Computed values

CuMnNiO6Tm (R3, #146) | DFT (r2SCAN) (remark: 4f moments left out) | largest atomic moment: 2.47 μB | magnetisation: 0.34 T | lead of parallel spins over the best other order: 13 meV per magnetic atom
CsN2Nb (I-42d, #122) | r2SCAN+rVV10 | magnetic moment: 0.0 μB/atom
BiLuMoO6 (Pca2_1, #29) | DFT (r2SCAN) | density: 7.95 g/cm³ | energy above competing phases: 19 meV/atom | cohesive energy: 5.69 eV/atom
BaSe2Tl2 (R-3m, #166) | optB88-vdW | density: 6.78 g/cm³
Ag5Y3 (P-62m, #189) | DFT (LDA) | formation energy: -0.3 eV/atom
NaSbTe2 (R-3m, #166) | hybrid DFT (HSE06) | computed least direct gap: 1.47 eV [observed: NaSbTe2 (alloy, Fm-3m): band gap 0.47 eV]
AlCuSeTe (Pmm2, #25), temperature: 300, carriers: holes, doping: 19 | AMSET in r2SCAN with spin-orbit coupling | mobility of holes at 300 K by AMSET: 143 cm²/(V s) | Seebeck coefficient with 10¹⁹ holes per cm³ at 300 K by AMSET: 300 μV/K | peak power factor with holes at 300 K by AMSET: 19.1 μW/(cm K²)
ordered Hf0.5Zr0.5O2 (P-4m2, #115) | DFT (PBEsol) | electronic permittivity: 5.38 | lowest optical vibration at Γ: 91 cm⁻¹ | highest vibration at Γ, with the longitudinal shift: 713 cm⁻¹ | mean frequency of the polar vibrations: 102 cm⁻¹